Simulation summary

Q: What does DFT-PBEsol give for Hf₂WSiO₈ [P2, No. 3]?
A: The near-Fermi-level density of states (DOS, window half-width ≈ 0.4 eV) is 0.403 states/eV per atom.

Q: What does DFT-PBEsol give for RuSrO₃ [Pnma, No. 62]?
A: The near-Fermi-level density of states (DOS, window half-width ≈ 0.4 eV) is 0.833 states/eV per atom.

Task: estimate the rVV10 result for Mo3ReS8 [Pmm2].
Answer: near-Fermi-level density of states (DOS, window half-width ≈ 0.4 eV) 0.257 states/eV per atom

Task: estimate the DFT-PBEsol result for NiSc₃Si₃ [C2/m, No. 12].
Answer: near-Fermi-level density of states (DOS, window half-width ≈ 0.4 eV) 0.575 states/eV per atom

Task: estimate the DFT-PBEsol result for Al₃In₃N₄As₂ [P3m1, No. 156] (+1.5% biaxial strain in the (0001) plane).
Answer: near-Fermi-level density of states (DOS, window half-width ≈ 0.4 eV) 0.066 states/eV per atom, strain-induced change in total energy 4.124 meV/atom and mean biaxial stress (tension positive) 2.652 GPa

Q: What does DFT (LDA) give for Cr₂NiO₄ [Fd3̄m, No. 227] (-2.25% uniaxial strain along [001], other dimensions held)?
A: The near-Fermi-level density of states (DOS, window half-width ≈ 0.4 eV) is 0.606 states/eV per atom, the spin polarization near the Fermi level is 81.77 % and the maximum site-projected spin moment is 2.506 μB.
Experimentally, unstrained Cr2NiO4 (Fddd) has an ordered moment of 1.83 μB (for Ni, 2 K, neutron powder diffraction).

Q: What does DFT (r2SCAN) give for Ti₈C₅ [R3̄m, No. 166] (+1.5% biaxial strain in the (0001) plane, other dimensions held)?
A: The near-Fermi-level density of states (DOS, window half-width ≈ 0.4 eV) is 0.472 states/eV per atom, the strain-induced change in total energy is 8.083 meV/atom and the mean biaxial stress (tension positive) is 6.750 GPa.

Q: What does DFT-PBE give for Pb₄Hg₃InNa₈ [P6̄m2, No. 187]?
A: The near-Fermi-level density of states (DOS, window half-width ≈ 0.4 eV) is 0.299 states/eV per atom.

Q: What does DFT-PBEsol give for Ga₈N₅As₃ [P3m1, No. 156]?
A: The near-Fermi-level density of states (DOS, window half-width ≈ 0.4 eV) is 0.197 states/eV per atom.

Q: What does DFT (LDA) give for ordered Ta₀.₅Nb₀.₅N [P6̄, No. 174]?
A: The near-Fermi-level density of states (DOS, window half-width ≈ 0.4 eV) is 0.127 states/eV per atom.

Task: estimate the DFT-PBEsol result for CPb₃ [Pm, No. 6] (-3.6% uniaxial strain along [100], other dimensions held).
Answer: near-Fermi-level density of states (DOS, window half-width ≈ 0.4 eV) 0.373 states/eV per atom, strain-induced change in total energy 4.026 meV/atom and σ_uniaxial (tensile > 0) -1.254 GPa

Q: What does DFT-PBE give for rhombohedral Bi [R3̄m, No. 166] (remark: doubtful)?
A: The near-Fermi-level density of states (DOS, window half-width ≈ 0.4 eV) is 0.188 states/eV per atom.

Task: estimate the vdW-DF-cx result for VMo₂NbS₈ [P6̄m2, No. 187].
Answer: near-Fermi-level density of states (DOS, window half-width ≈ 0.4 eV) 0.326 states/eV per atom, spin polarization near the Fermi level -13.24 % and maximum site-projected spin moment 0.817 μB

Q: What does PBEsol+D3(BJ) give for AlGa₃N₃As [P3m1, No. 156]?
A: The near-Fermi-level density of states (DOS, window half-width ≈ 0.4 eV) is 0.140 states/eV per atom.

Task: estimate the revPBE result for Ni2Zn3Si [Fd-3m] (at 9 GPa) (remark: doubtful).
Answer: near-Fermi-level density of states (DOS, window half-width ≈ 0.4 eV) 0.299 states/eV per atom

Q: What does TPSS give for Ga₅CuSe₈ [F4̄3m, No. 216] (on the lattice of CuAl5Se8)?
A: The near-Fermi-level density of states (DOS, window half-width ≈ 0.4 eV) is 0.220 states/eV per atom.

Q: What does DFT-PBE give for Ni₂Pt₂Co₂FeMn [P4/mmm, No. 123] (-1.2% biaxial strain in the (001) plane)?
A: The near-Fermi-level density of states (DOS, window half-width ≈ 0.4 eV) is 0.935 states/eV per atom, the spin polarization near the Fermi level is -19.33 %, the maximum site-projected spin moment is 3.207 μB, the strain-induced change in total energy is 2.762 meV/atom and the mean biaxial stress (tension positive) is -2.915 GPa.

Task: estimate the DFT (LDA) result for AlMn₂V [P4₂/mmc, No. 131] (remark: doubtful).
Answer: near-Fermi-level density of states (DOS, window half-width ≈ 0.4 eV) 0.817 states/eV per atom and maximum site-projected spin moment 1.195 μB
As measured, AlMn2V (L21, Fm-3m) has an ordered moment of 1.5 μB (for Mn, 298 K, neutron powder diffraction).

Q: What does PBE+D3(BJ) give for Sn₃Cd₃Cu₂O₈ [P4mm, No. 99]?
A: The near-Fermi-level density of states (DOS, window half-width ≈ 0.4 eV) is 0.263 states/eV per atom, the spin polarization near the Fermi level is -1.82 % and the maximum site-projected spin moment is 0.119 μB.

Q: What does PW91 give for Ti₅TlSe₈ [C2/m, No. 12] (at 3 GPa)?
A: The near-Fermi-level density of states (DOS, window half-width ≈ 0.4 eV) is 0.683 states/eV per atom.

Task: estimate the DFT-PBE result for Cu₄Mg₄S₅Se₃ [R3m, No. 160].
Answer: near-Fermi-level density of states (DOS, window half-width ≈ 0.4 eV) 0.547 states/eV per atom

Q: What does DFT (LDA) give for orthorhombic AgF₂ (-3% uniaxial strain along [100], other dimensions held)?
A: The near-Fermi-level density of states (DOS, window half-width ≈ 0.4 eV) is 0.618 states/eV per atom.

Task: estimate the DFT-PBEsol result for LaThRu6B4 [P6/mmm] (-2% biaxial strain in the (10-10) plane).
Answer: near-Fermi-level density of states (DOS, window half-width ≈ 0.4 eV) 0.695 states/eV per atom, strain-induced change in total energy 13.88 meV/atom and mean biaxial stress (tension positive) -8.530 GPa

Q: What does PW91 give for TiV3O8 [Pmmm]?
A: The near-Fermi-level density of states (DOS, window half-width ≈ 0.4 eV) is 0.526 states/eV per atom, the spin polarization near the Fermi level is 82.35 % and the maximum site-projected spin moment is 1.049 μB.

Task: estimate the DFT (r2SCAN) result for Sn₃WS₇Se [P3m1, No. 156].
Answer: near-Fermi-level density of states (DOS, window half-width ≈ 0.4 eV) 0.170 states/eV per atom

Task: estimate the PBE+D3(BJ) result for ReMoSe₄ [P3̄m1, No. 164].
Answer: near-Fermi-level density of states (DOS, window half-width ≈ 0.4 eV) 0.465 states/eV per atom

Q: What does DFT-PBEsol give for FeGe₂ [Fmmm, No. 69] (at 10 GPa)?
A: The near-Fermi-level density of states (DOS, window half-width ≈ 0.4 eV) is 0.461 states/eV per atom and the maximum site-projected spin moment is 1.139 μB.
When FeGe2 (I4/mcm) at ambient pressure is measured, the ordered moment is 1 μB (for Fe, 4.2 K, approximate).

Task: estimate the DFT-PBEsol result for ordered Zr₀.₅Ti₀.₅Cu [Cm, No. 8].
Answer: near-Fermi-level density of states (DOS, window half-width ≈ 0.4 eV) 1.094 states/eV per atom, spin polarization near the Fermi level 0.30 % and maximum site-projected spin moment 0.252 μB

Task: estimate the DFT-PBEsol result for Al₈C₃Sn₃ [C2/m, No. 12] (at 2.5 GPa) (remark: doubtful).
Answer: near-Fermi-level density of states (DOS, window half-width ≈ 0.4 eV) 0.256 states/eV per atom

Q: What does DFT-PBEsol give for Cu₅Pd₅EuK [Cmm2, No. 35] (remark: doubtful)?
A: The near-Fermi-level density of states (DOS, window half-width ≈ 0.4 eV) is 0.740 states/eV per atom and the spin polarization near the Fermi level is 54.60 %.

Task: estimate the DFT (r2SCAN) result for Rb4Au7Sn2 [R-3m].
Answer: near-Fermi-level density of states (DOS, window half-width ≈ 0.4 eV) 0.247 states/eV per atom

Task: estimate the DFT-PBE result for Co₉Rh₂Ir [P6̄2m, No. 189] (+1.5% biaxial strain in the (0001) plane) (remark: doubtful: the average over energy may be far from the value at the Fermi level itself, and can even change the other way).
Answer: near-Fermi-level density of states (DOS, window half-width ≈ 0.4 eV) 1.153 states/eV per atom